Task: estimate the r²SCAN result for La2TiCoO6 (space group Fm-3m).
Answer: energy of formation -3.14 eV per atom

Task: estimate the r2SCAN+D3(BJ) result for WReS₂Se₂ (space group No. 187) (+1.5% biaxial strain in the (0001) plane).
Answer: density of states within about 0.2 eV of the Fermi level 0.562 states/eV per atom, energy relative to the unstrained cell 4.408 meV/atom and mean in-plane stress, positive in tension 2.200 GPa

Q: What does SevenNet-l3i5 (machine-learned potential) give for Bi2TiAlO6 (space group P4/mmm)?
A: The energy of formation is -1.98 eV per atom.

Q: What does r²SCAN give for cubic BaZrO3 (space group Pm-3m) (at 5 GPa)?
A: The bulk modulus is 185 GPa.

Q: What does PBEsol give for Y2Mn2O7 (space group Fd-3m) (-1% biaxial strain in the (110) plane)?
A: The density is 5.618 g/cm³, the mean distance to the nearest neighbour is 1.956 Å, the shortest distance from Mn to its first shell of neighbours is 1.888 Å, the longest distance from Mn to its first shell of neighbours is 1.912 Å and the strain normal to the (110) plane is 0.751 %.

Task: estimate the rev-vdW-DF2 result for Zn3Cu2O4Cl2 (space group I4/mmm).
Answer: density of states within about 0.4 eV of the Fermi level 0.174 states/eV per atom

Task: estimate the PET-OMat-S (machine-learned potential) result for LiCoOSe (space group No. 160) (at 3 GPa).
Answer: lowest optical phonon at the zone centre (negative if imaginary) 187.0 cm⁻¹

Q: What does SevenNet-l3i5 (machine-learned potential) give for ZrHfO4 (space group P21)?
A: The volume is 12.0 Å³ per atom.

Task: estimate the HSE06 result for ScGe₂SbSe₅ (space group No. 156).
Answer: calculated band gap 0.97 eV

Q: What does LDA give for WAsI (space group No. 187)?
A: The density of states within about 0.2 eV of the Fermi level is 0.773 states/eV per atom.

Q: What does PBEsol give for L10 NiFe (space group P4/mmm)?
A: The lattice constant a is 2.473 Å, the lattice constant c is 3.524 Å, the density is 8.825 g/cm³, the mean distance to the nearest neighbour is 2.473 Å, the shortest distance from Fe to its first shell of neighbours is 2.473 Å and the longest distance from Fe to its first shell of neighbours is 2.483 Å.
Experimentally, NiFe (P4/mmm) has a = 2.533, c = 3.582 Å (diffraction). Experimentally, NiFe (tetrataenite, P4/mmm) has a density of 8.275 g/cm³ (calculated from cell).

Task: estimate the PBEsol result for monoclinic tungstia (space group No. 14).
Answer: volume 13.7 Å³ per atom
Experiment gives WO3 (P21/c) a volume of 13.22 Å³/atom (diffraction).

Q: What does PW91 give for Hf3ZrO8 (space group P-42m) (+1% biaxial strain in the (001) plane) (remark: doubtful)?
A: The hole mass (harmonic mean over directions) is 1.548 m_e.

Task: estimate the PET-OMat-S+D3(BJ) (machine-learned potential) result for ordered Mg₀.₅Zn₀.₅Se (space group No. 186) (+2.4% biaxial strain in the (0001) plane).
Answer: energy relative to the unstrained cell 8.280 meV/atom and mean in-plane stress, positive in tension 2.183 GPa

Task: estimate the PBE result for Fe₃NiB₄ (space group No. 44) (remark: doubtful: it includes the strain energy of another functional's geometry).
Answer: energy of formation -0.36 eV per atom

Task: estimate the PBEsol result for t-zirconium(IV) oxide (+1.2% biaxial strain in the (001) plane).
Answer: energy relative to the unstrained cell 5.196 meV/atom and mean in-plane stress, positive in tension 6.556 GPa

Q: What does PBE+D3(BJ) give for Na₂Li₂OSe (space group No. 160) (at 12 GPa)?
A: The calculated band gap is 2.29 eV.

Q: What does PBE give for ZrNiSi₂ (space group No. 31) (-1.5% biaxial strain in the (010) plane)?
A: The density of states within about 0.2 eV of the Fermi level is 0.290 states/eV per atom, the energy relative to the unstrained cell is 4.883 meV/atom and the mean in-plane stress, positive in tension is -3.721 GPa.

Task: estimate the PBE result for Co₃NiIn₂ (space group No. 38).
Answer: net moment 0.67 μB per atom

Task: estimate the PBEsol result for ordered PtGe₀.₂₅Si₀.₇₅ (space group No. 36).
Answer: volume 15.3 Å³ per atom

Task: estimate the PET-OMAD-S (machine-learned potential) result for Sn3P4 (space group P63/m).
Answer: elastic constant C44 16.26 GPa, Poisson's ratio (Hill average) 0.328, longitudinal speed of sound in a polycrystal 3.781 km/s, transverse speed of sound in a polycrystal 1.912 km/s and elastic Debye temperature 208.8 K

Q: What does PBEsol give for Ba₂TiSnO₆ (space group No. 123) (-1.5% biaxial strain in the (110) plane)?
A: The volume is 13.1 Å³ per atom.

Q: What does PET-OMAD-S (machine-learned potential) give for Ba₃ZrTi₂O₉ (space group No. 65) (+0.8% uniaxial strain along [100])?
A: The energy relative to the unstrained cell is 0.674 meV/atom and the uniaxial stress, positive in tension is 2.032 GPa.

Task: estimate the r²SCAN result for CsCl-type iron rhodium.
Answer: net moment 2.20 μB per atom
Experiment gives FeRh (Pm-3m) a saturation moment per atom of 1.85 μB (CsCl-type, polycrystal, 52.0 at.% Rh; high-temperature ferromagnetic phase, extrapolated to 0 K, magnetization).